Q: What does PBEsol give for Sn2Al4FeSc2 (No. 139)?
A: The bulk modulus is 90 GPa.

Task: estimate the PBEsol result for Pd6FeMg (No. 123).
Answer: bulk modulus 172 GPa

Q: What does BEEF-vdW give for MnPtCo3Ni3 (Amm2) (+1.5% biaxial strain in the (010) plane)?
A: The net moment is 1.3 μB per atom.

Task: estimate the PET-OMat-S (machine-learned potential) result for WZn7 (I4/mmm).
Answer: bulk modulus 114 GPa

Task: estimate the PBEsol result for Rb2AgHoF6 (P4/mcc).
Answer: net moment 0.4 μB per atom

Q: What does PBEsol give for rock-salt KBr (+3% uniaxial strain parallel to [111]) (remark: without LO-TO splitting)?
A: The top optical phonon is 112 cm⁻¹.
Experimentally, KBr (Fm-3m) has a highest zone-centre phonon of 115 cm⁻¹ (film, far-infrared transmission).

Q: What does r2SCAN give for Pb4HfZr3S12 (Pm)?
A: The hole mass (harmonic mean over directions) is 0.791 m_e.

Task: estimate the LAK result for InGa4PAs4 (R3m).
Answer: calculated smallest direct gap 0.954 eV

Task: estimate the PBEsol result for SnMn2 (No. 189) (ferromagnetic (0001) planes stacked antiferromagnetically).
Answer: density of states within about 0.2 eV of the Fermi level 0.926 states/eV per atom, spin polarisation near the Fermi level 28.13 %, largest spin moment on one atom 3.168 μB and energy relative to the ferromagnetic start 15.07 meV per Mn atom

Q: What does PBEsol give for Pb2Lu2O7 (No. 227) (in the Lu2Ru2O7 lattice)?
A: The median energy of the optical transitions is 7.599 eV.

Task: estimate the PBEsol result for PdCoFe2 (No. 139).
Answer: density 9.568 g/cm³, mean distance to the nearest neighbour 2.563 Å, lattice constant a 3.660 Å, lattice constant c 7.180 Å and mean distance from the Pd site to its 12 nearest neighbours 2.571 Å

Q: What does AM05 give for Fe3MnS4 (No. 111) (in the MnFe3Se4 lattice)?
A: The density of states within about 0.2 eV of the Fermi level is 0.932 states/eV per atom, the spin polarisation near the Fermi level is -45.48 % and the largest spin moment on one atom is 2.136 μB.